Task: estimate the optB88-vdW result for IrIn (space group Pm-3m, cubic).
Answer: mean atomic volume 17.5 Å³/atom

Q: What does HSE06 give for AuCd-type MoIr (-2% biaxial strain in the (001) plane)?
A: The mean atomic volume is 14.1 Å³/atom.
In experiments on unstrained MoIr (Pmma), the volume is 14.64 Å³/atom (diffraction).

Task: estimate the r2SCAN result for MgIn$_2$ZnF$_6$ (space group Fm-3m, cubic).
Answer: mean atomic volume 13.7 Å³/atom

Task: estimate the PET-OMat-S (machine-learned potential) result for hexagonal Mn$_3$Ge (+1.2% biaxial strain in the (11-20) plane).
Answer: mean atomic volume 11.9 Å³/atom

Q: What does rigid-ion Morse (force field) give for Ca2SnO4 (space group Pbam) (at 6 GPa)?
A: The mean atomic volume is 12.6 Å³/atom.
As measured, Ca2SnO4 (Pbam) at ambient pressure has a volume of 13.02 Å³/atom (diffraction).

Task: estimate the HSE06 result for Ag2HgSiSe3Te (space group Cm) (+0.75% biaxial strain in the (001) plane).
Answer: mean atomic volume 27.5 Å³/atom

Q: What does PET-MAD-S 1.6 (machine-learned potential) give for GeSn$_6$C (space group P3m1, trigonal) (+1.2% biaxial strain in the (0001) plane)?
A: The mean atomic volume is 29.2 Å³/atom.

Q: What does r²SCAN+D3(BJ) give for Zr2S3Te (space group P3m1)?
A: The mean atomic volume is 24.7 Å³/atom.

Q: What does r2SCAN give for LaGa$_2$Ge$_2$ (space group P-3m1, trigonal)?
A: The mean atomic volume is 22.8 Å³/atom.

Task: estimate the LDA result for HgSc₄As₄Se (space group R3m).
Answer: mean atomic volume 27.0 Å³/atom

Task: estimate the PBEsol result for Ca$_2$MgS$_3$ (space group P-3m1, trigonal).
Answer: mean atomic volume 20.7 Å³/atom

Task: estimate the PET-OMat-S (machine-learned potential) result for NaAg$_4$Cl$_5$ (space group I4/mmm, tetragonal).
Answer: mean atomic volume 22.2 Å³/atom

Task: estimate the rev-vdW-DF2 result for tetragonal PtS.
Answer: mean atomic volume 18.9 Å³/atom
Experiment gives it a volume of 18.36 Å³/atom (diffraction).

Task: estimate the PBEsol result for Fe$_4$HfSi$_3$ (space group P4/mmm, tetragonal) (-3% biaxial strain in the (001) plane).
Answer: mean atomic volume 11.0 Å³/atom

Q: What does HSE06 give for ZrSi2-type HfGe$_2$ (-1% uniaxial strain along [001])?
A: The mean atomic volume is 17.7 Å³/atom.
Experimentally, unstrained HfGe2 (Cmcm) has a volume of 18.03 Å³/atom (diffraction).

Q: What does MACE-MPA-0 (machine-learned potential) give for Ba$_3$Mg$_3$Sb$_2$AsH$_3$ (space group R3, rhombohedral)?
A: The mean atomic volume is 24.7 Å³/atom.